Computed values

Compound; Symmetry; System; Method; Remark; Result; measured
InB7N8; Cmm2; pressure: 2 GPa; GFN1-xTB (tight binding); -; electron band mass 1.18 mₑ; -
Ta3AlC2; P63/mmc; -; PBEsol; -; atomic volume 13.1 Å^3/atom; volume = 13.32 Å³/atom (293 K, diffraction)
CsYCdSe3; Cmcm; +1.2% shear strain between [010] and [001]; MACE-MPA-0+D3(BJ) (machine-learned potential); -; "strain energy 0.176 meV per atom; shear stress 0.153 GPa"; -
NaAlTe2; I4/mcm; -; PBE; -; atomic volume 30.0 Å^3/atom; -
Pb3S2Se; P-3m1; under biaxial strain of +1.6% in the (0001) plane, other dimensions fixed; HSE06; -; calculated energy gap 0.51 eV; -
CuCoPtNi; Pmmm; -; LDA; -; "Fermi-level density of states 1.410 states/eV per atom; mean magnitude of the group velocity on the Fermi surface 2.531 10⁵ m/s; spin polarisation of the electronic states near the Fermi level -61.01 %; max. atomic spin moment m_s 1.627 μB"; -
In7P5As2; C2; C2 order with 48% unlike pairs; r2SCAN; -; calculated smallest valence-to-conduction band gap at the same k-point 0.752 eV; -
MnFeBr6; R3; -; r2SCAN; -; magnetic moment 0.12 Bohr magnetons per atom; -
RbKFe2F8; Pmmn; -; r2SCAN; -; magnetic moment 0.00 Bohr magnetons per atom; -
ordered PbS0.5Se0.5; P4/mmm; uniaxial [001] strain of +2%; PBEsol; doubtful: the gap is so narrow that the bands may be crossed or inverted; calculated energy gap 0.10 eV; unstrained PbS0.5Se0.5 (alloy, Fm-3m): band gap = 0.33 eV (300 K)
NbAs2O6; Pbca; -; SevenNet-l3i5 (machine-learned potential); -; lowest q = 0 optical phonon frequency ν_opt (minus sign if imaginary) -229.3 cm^-1; -
Sc5InN6; P2/m; -; r2SCAN; -; E_f -1.80 eV/atom; -
FeCoPtNi; Pmmm; -; LDA; -; magnetic moment 1.35 Bohr magnetons per atom; FeCoPtNi (alloy, Fm-3m): saturation moment per atom = 1.452 μB (50 K, isothermal magnetization)
MgCdZn2O4; Pm; -; PBEsol; -; directionally averaged hole effective mass (harmonic mean) 0.525 mₑ; -
bcc calcium; -; -; PET-OMat-S (machine-learned potential); -; atomic volume 42.0 Å^3/atom; Ca (Fm-3m): volume = 43.93 Å³/atom (298 K, diffraction)
WNbCN; I-4m2; in the WCrCN lattice; PBEsol; -; "mean nearest-neighbour distance 2.102 Å; avg. NN distance at the Nb site (6 neighbors) 2.114 Å"; -
ordered W0.5Mo0.5S2; P-6m2; -; GFN1-xTB (tight binding); doubtful: it relaxed to a cell whose proportions differ from the given one's by over 8%; atomic volume 17.3 Å^3/atom; -
PdMg; P4/mmm; -; PET-MAD-S 1.6 (machine-learned potential); doubtful: it relaxed to a cell whose proportions differ from the given one's by over 8%; atomic volume 15.7 Å^3/atom; PdMg (Pm-3m): volume = 15.19 Å³/atom (diffraction)
Sn3PtS6Se2; Cm; pressure: 2 GPa; PBE+D3(BJ); -; electron band mass 0.45 mₑ; -
AgMgAsS3; Cc; -; MACE-MPA-0 (machine-learned potential); -; E_f -0.53 eV/atom; -
BaZnVO4; I4mm; -; PET-OMat-S (machine-learned potential); -; atomic volume 15.1 Å^3/atom; -
Nd3Fe3Sb7; P63/m; -; PBE; -; atomic volume 24.8 Å^3/atom; -
ReW3Se4Te4; P3m1; -; SevenNet-0 (machine-learned potential); doubtful: it includes the strain energy of another functional's geometry; E_f -0.28 eV/atom; -
PbGe2SnTe5; P3m1; P3m1 order with 40% unlike pairs; PBE; doubtful: it includes the strain energy of another functional's geometry; energy relative to the P3m1 ordering with 20% unlike pairs 3.937 meV per atom; -